formula & space group & lab value & method & result \\
\hline
La3Ag & P4/mmm & - & r2SCAN+rVV10 & volume 32.4 Å³ per atom \\
CuInSiTe$_{4}$ & I-4, No. 82 & - & HSE06 & theoretical band gap 1.61 eV \\
delafossite LaCuO$_{2}$ & - & highest zone-centre phonon = 652 cm⁻¹ (3-layer polytype, powder, Raman) & r2SCAN+U, harmonic & lowest optical phonon at Γ (negative if imaginary) by r2SCAN+U 114 cm⁻¹; highest phonon at Γ without the LO shift by r2SCAN+U 637 cm⁻¹; lowest phonon among the waves that double the cell (negative if imaginary) by r2SCAN+U 23 cm⁻¹; most imaginary phonon (negative, or 0 if there is none) by r2SCAN+U 0 cm⁻¹; top of the phonon spectrum by r2SCAN+U 701 cm⁻¹; mean phonon frequency by r2SCAN+U 267 cm⁻¹ \\
Be$_{2}$GeS$_{4}$ & P-42m, No. 111 & - & r²SCAN & density 3.00 g/cm³; energy above competing phases 56 meV/atom; cohesive energy 4.14 eV/atom \\
MgW$_{2}$C$_{3}$ & P6$_{3}$/mmc, No. 194 & - & linear response in r2SCAN & electron-phonon coupling λ 0.91 \\
WRuB$_{6}$ & Imm2, No. 44 & - & Meep, on r2SCAN & wire-grid extinction ratio at 248 nm 32.9 dB; wire-grid transmittance at 248 nm 45 % \\
Y$_{2}$Sc$_{3}$Se$_{5}$ & P3m1, No. 156 & - & r²SCAN & bulk modulus 86 GPa \\
Ba$_{3}$LaAlSiO$_{8}$ & Pc, No. 7 & - & HSE06 & theoretical least direct gap 6.00 eV; theoretical band gap with spin-orbit coupling 5.95 eV \\